Calculated properties

We ran SevenNet-l3i5 (machine-learned potential) on MgAgS2O6 [C2/m] and found that its volume is 14.9 Å³ per atom.
We ran rVV10 on AuTlBr4 [C2/m, No. 12] and found that its volume is 33.0 Å³ per atom.
When Sn2Mn2S3Te [Pm] is calculated with HSEsol, the volume is 26.0 Å³ per atom.
We ran MACE-MPA-0+D3(BJ) (machine-learned potential) on Sb4S5 [P21] (remark: doubtful: it relaxed to a cell whose proportions differ from the given one's by over 8%) and found that its volume is 26.5 Å³ per atom.
We ran r2SCAN on CdBeZn2S4 [R3m] and found that its volume is 19.6 Å³ per atom.
We ran SevenNet-0 (machine-learned potential) on CTAS (Ca3Al3Si2TaO14) and found that its volume is 12.3 Å³ per atom.
When wurtzite BeO (-0.75% (11-20) biaxial strain) is calculated with PET-MAD-S 1.6+D3(BJ) (machine-learned potential), the volume is 6.7 Å³ per atom. In experiments on unstrained BeO (P63mc), the volume is 6.90 Å³/atom (diffraction).
When NiAlSn [F-43m, No. 216] is calculated with PET-OMat-S (machine-learned potential), the volume is 17.5 Å³ per atom.
When Ba2CoO3 [Immm, No. 71] is calculated with HSE06, the volume is 16.7 Å³ per atom.
When SrZrAs2O8 [C2/m, No. 12] is calculated with PET-OMAD-S+D3(BJ) (machine-learned potential), the volume is 14.6 Å³ per atom.
We ran PET-OMat-S+D3(BJ) (machine-learned potential) on 2H-ScCuO2 and found that its volume is 12.7 Å³ per atom. As measured, it has a volume of 12.79 Å³/atom (250 K, diffraction).
We ran Stillinger-Weber (force field) on CdZn3Se4 [P-4m2, No. 115] and found that its volume is 23.9 Å³ per atom.
When PdAg5 [Cmmm, No. 65] (+2.4% (100) biaxial strain) is calculated with EAM (force field), the volume is 16.8 Å³ per atom.
We ran PBEsol on NbTiC [Pmmn] and found that its volume is 13.2 Å³ per atom.
When NiAs-type MgSe is calculated with HSE06, the volume is 20.4 Å³ per atom.
When Na2InGaS4 [I-4, No. 82] is calculated with LDA, the volume is 23.3 Å³ per atom.
We ran PBEsol on Ca2AlTaO6 [Fm-3m] and found that its volume is 11.2 Å³ per atom.
We ran r2SCAN+D3(BJ)-ATM on In5As4Sb [I-4m2, No. 119] and found that its volume is 29.4 Å³ per atom.
When NaCaAsO4 [I-4, No. 82] is calculated with PET-OMat-S+D3(BJ) (machine-learned potential), the volume is 17.6 Å³ per atom. Experimentally, NaCaAsO4 (Pnma) has a volume of 14.32 Å³/atom (173 K, diffraction).
When CoAlO3 [R-3, No. 148] is calculated with PBEsol, the volume is 8.5 Å³ per atom.
When La6Zn4AlIn [I4/mmm, No. 139] is calculated with r2SCAN+SOC, the volume is 27.4 Å³ per atom.
We ran r2SCAN+D3(BJ) on beta-AuSe [C2/m] (+0.5% uniaxial strain along [001]) and found that its volume is 23.5 Å³ per atom. In the lab, unstrained AuSe (C2/m) shows a volume of 23.02 Å³/atom (diffraction).
When Al2Co3RhNi2 [Fmmm] is calculated with N12, the volume is 11.5 Å³ per atom.
We ran PBEsol on Na5BiF8 [C2/m, No. 12] (remark: doubtful: it relaxed to a cell whose proportions differ from the given one's by over 8%) and found that its volume is 15.9 Å³ per atom.